Computed values

MACE-MPA-0 (machine-learned potential) predicts that Br₃KYb (Pm3̄m) (-0.75% biaxial strain parallel to (111)) has a volume of 36.7 Å³ per atom.

r2SCAN meta-GGA gives Li₃S₄Sb (I4/mmm) (under 3 GPa pressure) a volume of 16.7 Å³ per atom.

GGA-PBEsol gives CrMn₃ (Pm3̄m) a volume of 10.6 Å³ per atom.

PET-MAD-S 1.6 (machine-learned potential) predicts that CoSe₂ (C2/m) (under 6 GPa pressure) has a volume of 16.2 Å³ per atom. In experiments on CoSe2 (Pa-3) at ambient pressure, the volume is 16.76 Å³/atom (diffraction).

GGA-PBEsol gives Cr2B (I4/mcm) (at 4.5 GPa) a volume of 9.0 Å³ per atom. When Cr2B (I4/mcm) at ambient pressure is measured, the volume is 9.67 Å³/atom (diffraction).

MACE-MPA-0 (machine-learned potential) predicts that HfMg₄Zr (Immm) has a volume of 21.7 Å³ per atom.

r2SCAN meta-GGA gives Sc3AlSe3S3 (R3) a volume of 21.8 Å³ per atom.

PET-OMAD-S (machine-learned potential) gives Ta6Mo (I4/mmm) (at 6 GPa) a volume of 16.8 Å³ per atom.

HSE06 hybrid DFT gives Pb3Cl4Br2 (P-3m1) a volume of 30.5 Å³ per atom.

r2SCAN meta-GGA predicts that O₉Pb₃SnTiZr (Cm) (-0.5% biaxial strain parallel to (010)) has a volume of 13.6 Å³ per atom.

PET-MAD-S 1.6 (machine-learned potential) gives Al₆AsP₅ (Cm) (ε_[001] = -1%, uniaxial) a volume of 20.8 Å³ per atom.

PET-MAD-S 1.6 (machine-learned potential) gives Cu₂O₃Sr (Pmmn) (under 5 GPa pressure) a volume of 12.5 Å³ per atom.

SevenNet-0 (machine-learned potential) gives monoclinic Nb₁₂O₃₃W a volume of 14.5 Å³ per atom.

vdW-DF2 gives La₃MgO (Pm3̄m) (under 1 GPa pressure) a volume of 28.3 Å³ per atom.

GGA-PBEsol predicts that AlCa₆O₂Sn (Fm3̄m) (+1.5% biaxial strain parallel to (001)) has a volume of 22.2 Å³ per atom.

r2SCAN meta-GGA predicts that Fe₂Mn₃NiPt₂ (Pmm2) has a volume of 13.6 Å³ per atom.